Simulation summary

According to PBEsol, GeSi2O6 (C222) (-0.8% biaxial strain in the (001) plane) has a lattice parameter a of 5.091 Å, a lattice constant b of 8.959 Å, a cell length c of 5.713 Å, a ρ_calc of 2.865 g/cm³, a mean nearest-neighbor separation of 1.625 Å and a smallest first-neighbour distance of germanium of 1.729 Å.
At the PET-OMat-S (machine-learned potential) level, hexagonal HfZr (No. 187) (remark: without LO-TO splitting) shows a highest-frequency Γ mode without LO–TO splitting of 117 1/cm.
According to HSEsol, a 2D sheet of AsSbSTe2 has an ionization potential (IP) of 5.05 eV.
According to PET-OMat-S+D3(BJ) (machine-learned potential), trigonal ZrSn4S8Se2 (No. 156) has a volume per atom of 23.1 A^3/atom.
At the PBEsol level, gamma-ZrH shows a volume per atom of 12.7 A^3/atom. Experimentally, ZrH (P42/mmc) has a volume of 13.01 Å³/atom (diffraction).
At the PBE level, orthorhombic MgCdZnO3 (No. 44) (+3% strain along [100], no Poisson relaxation) shows a lowest q = 0 optical phonon frequency ν_opt (minus sign if imaginary) of 82.97 1/cm.
At the PBE level, wurtzite MgO (P63mc) (+3% biaxial strain in the (11-20) plane) (remark: without LO-TO splitting) shows a highest-frequency Γ mode without LO–TO splitting of 504 1/cm. As measured, unstrained MgO (rocksalt, Fm-3m) has a highest zone-centre phonon of 396 cm⁻¹ (single crystal, 300 K, infrared spectroscopic ellipsometry).
According to PBEsol, orthorhombic NiSi (No. 62) (+1.6% (001) biaxial strain) has a N(E) within ~0.2 eV of E_F of 0.252 states/eV per atom, a strain energy of 5.477 meV per atom and a direction-averaged in-plane stress σ_ip (positive for tension) of 4.550 GPa.
At the MACE-MPA-0 (machine-learned potential) level, orthorhombic W5GeSi9 (No. 42) (-3% (001) biaxial strain) shows a strain energy of 52.84 meV per atom and a direction-averaged in-plane stress σ_ip (positive for tension) of -21.59 GPa.
At the WC level, cubic InN (No. 216) (+3% (111) biaxial strain) shows a strain energy of 21.34 meV per atom and a direction-averaged in-plane stress σ_ip (positive for tension) of 6.976 GPa.
At the PBE level, monoclinic PdNiSi2 (No. 4) (+1% (010) biaxial strain) shows a lattice parameter a of 4.577 Å, a lattice constant b of 4.837 Å, a cell length c of 4.748 Å, a ρ_calc of 6.997 g/cm³, a mean nearest-neighbor separation of 2.425 Å and a smallest first-neighbour distance of palladium of 2.443 Å.
At the PBEsol level, tetragonal CdHgS2 (No. 115) (fixed CdHgSe2 cell) shows a lowest q = 0 optical phonon frequency ν_opt (minus sign if imaginary) of 38.30 1/cm.